Simulation summary

r²SCAN0 run on magnesium tin sulfide (MgSnS2) (space group P63mc) finished: calculated band gap = 2.5 eV
MACE-MPA-0 (machine-learned potential) run on yttrium lithium oxide (YLiO2) (space group P63/mmc) finished: lowest optical phonon at the zone centre (negative if imaginary) = 16.18 cm⁻¹
DFT-r2SCAN run on stannite Cu2ZnSiTe4, biaxially strained by -1.2% in the (100) plane finished: volume = 26 Å³/atom
PET-OMat-S (machine-learned potential) run on vanadium ruthenium fluoride (VRuF6) (space group R-3) finished: bulk modulus = 31 GPa
rev-vdW-DF2 run on hafnium tin sulfide (HfSnS4) (space group P3m1) finished: volume = 23 Å³/atom
PET-MAD-S 1.6 (machine-learned potential) run on YTeF (space group Cmcm) finished: shear modulus (Hill average) = 27.56 GPa, Young's modulus (Hill average) = 69.35 GPa, highest zone-centre vibration of the computed cell = 427.9 cm⁻¹, Poisson's ratio (Hill average) = 0.258, longitudinal speed of sound in a polycrystal = 4.033 km/s, transverse speed of sound in a polycrystal = 2.302 km/s
HISS run on magnesium niobium oxide (MgNb2O6) (space group Amm2) finished: calculated band gap = 6.1 eV [expt.: MgNb2O6 (Pbcn): optical gap 4.2 eV (single crystal, 15 K, optical absorption edge)]
EAM (force field) run on intermetallic CoPdNi4 (space group Cmmm), biaxially strained by +1.5% in the (001) plane finished: volume = 12 Å³/atom
DFT-r2SCAN run on Cl4 F2 K2 Si1 (space group C2/m) finished: mean electronic relative permittivity = 2.374, long-wavelength refractive index (mean over directions) = 1.541
DFT (LDA) run on ordered BeTe0.5Se0.5 (space group Cmmm) finished: transverse speed of sound in a polycrystal = 2.563 km/s, elastic Debye temperature = 314.4 K
DFT-r2SCAN run on Au2 Ge1 Sn1 Sr1 (space group Imm2) finished: calculated band gap = 0.0 eV
HISS run on Rb2OsO2F4 (space group C2/m) finished: calculated smallest direct gap = 4.197 eV
DFT-PBEsol run on zirconium tin oxide (ZrSnO4) (space group Cmmm), superlattice period 1 + 1 finished: mean lattice thermal conductivity at 300 K = 26.11 W/(m K), mean lattice thermal conductivity at 300 K with a single isotope of each element = 26.79 W/(m K)
MACE-MPA-0 (machine-learned potential) run on intermetallic HfAgSn (space group P63mc) finished: elastic constant C44 = 60.84 GPa, Poisson's ratio (Hill average) = 0.302, longitudinal speed of sound in a polycrystal = 3.807 km/s, transverse speed of sound in a polycrystal = 2.027 km/s, elastic Debye temperature = 245.1 K
DFT-PBEsol run on B2 Ba1 Ge1 O6 (space group R-3), -1.5% strain applied along the [0001] axis finished: volume = 12 Å³/atom
DFT-r2SCAN run on C5 P4 (space group R3c) finished: hole mass (harmonic mean over directions) = 1.366 m_e
PET-OMat-S (machine-learned potential) run on zinc aluminum boride (ZnAl2B6) (space group P6/mmm) finished: lowest optical phonon at the zone centre (negative if imaginary) = 156.6 cm⁻¹
rVV10 run on OsHCl6 (space group C2/m), at 2 GPa finished: largest spin moment on one atom = 1.455 μB
LAK run on ordered MgS0.8Te0.2 (space group I-4m2), biaxially strained by +0.75% in the (001) plane finished: calculated smallest direct gap = 2.859 eV
PBEsol on HSE06 bands + SOC run on strontium calcium gold arsenide (SrCaAuAs) (space group F-43m) finished: electron mobility at 300 K (mean over directions) = 317.7 cm²/(V s), hole mobility at 300 K (mean over directions) = 501.7 cm²/(V s)
revTPSS run on intermetallic Y2CuSn (space group P4/mmm) (remark: doubtful: it includes the strain energy of another functional's geometry) finished: formation energy = -0.5 eV/atom
DFT-r2SCAN run on Be1 S1 Te4 Zn4 (space group I-4) finished: electron effective mass = 0.15 m_e
PET-MAD-S 1.6 (machine-learned potential) run on Ga3PAs2 (space group Imm2) finished: mean lattice thermal conductivity at 300 K = 31.92 W/(m K), mean lattice thermal conductivity at 300 K with a single isotope of each element = 32.60 W/(m K)
MACE-MPA-0 (machine-learned potential) run on lead bismuth hafnium oxide (PbBi2HfO6) (space group R3) finished: volume = 16 Å³/atom
EAM (force field) run on intermetallic Ti2Al3 (space group P4/m) finished: shear modulus (Hill average) = 20.79 GPa, Young's modulus (Hill average) = 54.92 GPa, elastic constant C11 = 87.93 GPa, elastic constant C12 = 45.11 GPa, elastic constant C13 = 39.45 GPa, elastic constant C33 = 54.09 GPa
HSE06+D3(BJ) run on zirconium tin platinum sulfide (ZrSnPtS6) (space group P3m1), under +2.25% shear between [11-20] and [1-100] finished: calculated band gap = 1.0 eV
DFT-PBEsol run on D019 Fe3Sn (space group P63/mmc), -0.5% uniaxial strain along [1-100] (remark: without LO-TO splitting) finished: highest zone-center phonon = 275 cm-1
MACE-MPA-0 (machine-learned potential) run on SrMgHgN2 (space group I4mm) (remark: without LO-TO splitting) finished: highest zone-center phonon = 616 cm-1
DFT-PBEsol run on Co4Al3Ge (space group P4/mmm) finished: density of states within about 0.2 eV of the Fermi level = 0.526 states/eV per atom, spin polarisation near the Fermi level = 32.21 %, shear modulus (Hill average) = 90.78 GPa, Young's modulus (Hill average) = 235.2 GPa, elastic constant C11 = 275.2 GPa, elastic constant C12 = 150.7 GPa
PBEsol+SOC run on Mo1 O6 Si1 Sn2 (space group R3) finished: density of states within about 0.4 eV of the Fermi level = 0.324 states/eV per atom, largest spin moment on one atom = 1.579 μB, largest orbital moment on one atom, in size = 0.089 μB
DFT-r2SCAN run on Ni9Cu2Ag (space group C2/m) finished: formation energy = 0.1 eV/atom
DFT (LDA) run on gallium aluminum arsenide (GaAl2As3) (space group P31m) finished: electron effective mass = 0.09 m_e